Simulation summary

Within r2SCAN meta-GGA, ScInAlGaN4 [Imma] (-1.6% biaxial strain in the (010) plane) is found to have a computed lowest direct band-gap energy E_dir of 2.603 eV.
Within PBE+D3(BJ), ordered Al0.25Ga0.75P [P-43m, #215] (+1.5% biaxial strain in the (001) plane) is found to have a computed lowest direct band-gap energy E_dir of 1.529 eV.
ordered GaTe0.25Se0.75 [P2/m, #10] was studied in PBE0@PBE, where its computed lowest direct band-gap energy E_dir equals 2.082 eV.
Within PW91, SnZnO2 [P4mm] is found to have a computed lowest direct band-gap energy E_dir of 1.918 eV.
C [Fd-3m, #227] was studied in LAK, where its computed lowest direct band-gap energy E_dir equals 6.063 eV. Experiment gives C (Fd-3m) a smallest direct gap of 7.4 eV (diamond, 298 K).
CuAsBr2I2 [P2/m, #10] (at 1.5 GPa) was studied in HSE06 hybrid DFT, where its computed lowest direct band-gap energy E_dir equals 0.695 eV.
MgO [Fm-3m, #225] was studied in GW (G₀W₀@PBE), where its computed lowest direct band-gap energy E_dir equals 7.640 eV. In the lab, it shows a band gap of 7.8 eV (direct).
Within DFT (PBEsol), a sheet of MoS2 (-2.4% biaxial strain in its plane) is found to have a computed lowest direct band-gap energy E_dir of 2.127 eV.
ordered Ge0.75Si0.25O2 [Cmmm, #65] (+1% biaxial strain in the (100) plane) was studied in r2SCAN meta-GGA, where its computed lowest direct band-gap energy E_dir equals 2.841 eV.
ordered Hf0.5Ti0.5O2 [P-4m2, #115] (at 3 GPa) was studied in DFT (PBEsol), where its computed lowest direct band-gap energy E_dir equals 2.448 eV.
Within r2SCAN meta-GGA, Al2YN3 [Immm, #71] is found to have a computed lowest direct band-gap energy E_dir of 2.491 eV.
Within SCAN, ordered ScIn0.5Ga0.5O3 [P-6m2, #187] is found to have a computed lowest direct band-gap energy E_dir of 3.144 eV.
WMoO4 [P-6m2] was studied in r2SCAN meta-GGA, where its computed lowest direct band-gap energy E_dir equals 1.471 eV.
Within MS2, Ga2Al2N3P [Pm, #6] is found to have a computed lowest direct band-gap energy E_dir of 0.594 eV.
Within DFT-LDA, cotunnite HfO2 [Pnma, #62] (-2.25% biaxial strain in the (100) plane) is found to have a computed lowest direct band-gap energy E_dir of 3.046 eV. In experiments on unstrained HfO2 (monoclinic, P21/c), the smallest direct gap is 5.61 eV (powder, 300 K, diffuse reflectance).
Within HSE06+D3(BJ), AgAu2N [P4/mmm, #123] (+0.5% biaxial strain in the (001) plane) is found to have a computed lowest direct band-gap energy E_dir of 1.169 eV.